Mg2SiO4 (P-3m1), +3% biaxial strain in the (10-10) plane; HSE06+D3(BJ); calculated smallest direct gap 6.222 eV [experimental value: unstrained Mg2SiO4 (forsterite, Pnma): band gap 8.8 eV]
HfPtS4 (No. 10); PBE+D3(BJ); calculated smallest direct gap 0.908 eV
Mg2SnGeO6 (R3), +2% biaxial strain in the (11-20) plane, other dimensions held; HSE06@PBE; calculated smallest direct gap 3.498 eV
Cu6In3Al2GaO12 (No. 162), +1% (0001) biaxial strain; LDA; calculated smallest direct gap 0.649 eV
ordered Ga0.75Al0.25N (No. 6), -3% (001) biaxial strain; PBE0@PBE; calculated smallest direct gap 4.373 eV [experimental value: Ga0.75Al0.25N (alloy, P63mc): band gap 3.95 eV (film, 106 nm, 300 K, spectroscopic ellipsometry)]
In2GaAlAs3P (Cm), +2.4% biaxial strain in the (001) plane; PBE+D3; calculated smallest direct gap 0.369 eV
zincblende Si0.5Ge0.5, -2.25% (001) biaxial strain, out-of-plane dimension fixed; HSE06; calculated smallest direct gap 2.979 eV
GaBP2 (No. 187); rev-vdW-DF2; calculated smallest direct gap 0.973 eV
Al2SeS (R3m); LDA (VWN); calculated smallest direct gap 2.241 eV
ZrSnS2Se2 (P3m1), -1% uniaxial strain along [1-100]; HSE06@PBE; calculated smallest direct gap 2.006 eV
ordered RbCl0.6Br0.4 (No. 71); HSE06@PBE; calculated smallest direct gap 5.688 eV
MgZnGe2O6 (C2/c), on the lattice of MgZnSi2O6; HSE06; calculated smallest direct gap 4.851 eV